Computed values

crystal; space group; system; method; result; experiment
Ba2CoO3; C2/c; -; r2SCAN+U; "largest local moment 2.35 μB; μ0M 0.00 T; magnetic energy difference ΔE = E_other − EFM (lowest-energy other order) -2 meV per magnetic atom"; -
chalcopyrite CuAlS2; -; -; PBE; net magnetization 0.00 μB per atom; -
Cs2AgF5; C2/m; -; r²SCAN; "calculated density 4.78 g cm⁻³; cohesive energy Ec 3.20 eV/atom"; -
Cr2UO6; Fddd; -; r2SCAN+rVV10; heat of formation -2.81 eV/atom; -
UHfTa2C4; R-3m; no spin; r²SCAN; volume 12.2 Å³ per atom; -
SiH2Cl2; Pbcn; -; r2SCAN+rVV10; "calculated density 1.77 g cm⁻³; energy relative to competing phases -4 meV atom⁻¹; cohesive energy Ec 3.19 eV/atom"; -
PbPtF4; I4/mcm; -; r²SCAN; heat of formation -1.88 eV/atom; -
KPF6; I4/m; -; r2SCAN0; calculated energy gap 11.10 eV; -
Ag2TeCl6; P-31m; -; DD-RSH-CAM with spin-orbit coupling; calculated energy gap 2.70 eV; -
Li3Fe2As3O8; Pm; -; r2SCAN+U; heat of formation -1.56 eV/atom; -
CsRbF2; Fm-3m; -; r2SCAN+rVV10; heat of formation -2.86 eV/atom; -
LaTe; P63/mmc; -; PBE; "calculated density 6.41 g cm⁻³; energy relative to competing phases 19 meV atom⁻¹; cohesive energy Ec 4.90 eV/atom; density of states at the Fermi level 0.49 per eV per atom"; LaTe (cubic, Fm-3m): density = 6.68 g/cm³ (theoretical density)
PdF2; Pbca; -; r²SCAN; "largest local moment 1.32 μB; μ0M 0.00 T; magnetic energy difference ΔE = E_other − EFM (lowest-energy other order) -136 meV per magnetic atom"; -
CoCrN2; Pna21; -; r²SCAN; volume 10.6 Å³ per atom; -
MnAlCrO4; Imma; -; r2SCAN+U; calculated smallest direct gap 3.20 eV; -
K2PtBr6; P21/c; -; HSE06; calculated smallest direct gap 2.38 eV; -
URh2Be2; P4/nmm; -; r²SCAN; "calculated density 10.43 g cm⁻³; energy relative to competing phases 131 meV atom⁻¹; cohesive energy Ec 5.27 eV/atom; density of states at the Fermi level 0.66 per eV per atom"; -
Na2NiFeO4; Pc; -; r2SCAN+U; energy relative to competing phases 16 meV atom⁻¹; -
Sm2O(O2)2; P4/mbm; -; r²SCAN; heat of formation -2.23 eV/atom; -
NiCrVO7; P1; -; r2SCAN+U; volume 12.7 Å³ per atom; -
LuCrSe3; R3c; -; r2SCAN+rVV10; calculated energy gap 0.34 eV; -
CsBeAsO4; F-43m; -; r²SCAN; volume 16.0 Å³ per atom; CsBeAsO4 (Pna21): volume = 15.20 Å³/atom (293 K, diffraction)
ScPdGe; P-62m; -; r²SCAN; "modulus of elasticity in shear 59.9 GPa; Young's modulus of elasticity 156 GPa"; -
AgBiP2Se6; R-3; -; r2SCAN+D4; "calculated density 5.46 g cm⁻³; energy relative to competing phases -18 meV atom⁻¹"; -
In3SiH3Te3; Cm; -; r²SCAN; "calculated density 4.27 g cm⁻³; cohesive energy Ec 2.76 eV/atom"; -
KBaRuO4; P4/nmm; -; r²SCAN; volume 14.9 Å³ per atom; -
Ba2HfZrO6; Fm-3m; -; r2SCAN+U; net magnetization 0.00 μB per atom; -
MoCrCo2B6; Amm2; no spin; PBE; volume 8.0 Å³ per atom; -
Sc(OH)3; R-3; -; r2SCAN+rVV10; heat of formation -2.10 eV/atom; Sc(OH)3 (Im-3): formation enthalpy = -2.019 eV/atom (298 K)
Ba2LuBiO6; Fm-3m; -; PBE; volume 16.0 Å³ per atom; -
hexagonal Sc3In; P63/mmc; -; r²SCAN; heat of formation -0.38 eV/atom; -
PdSi2O6; C2/m; -; r2SCAN+rVV10; incompressibility 55 GPa; -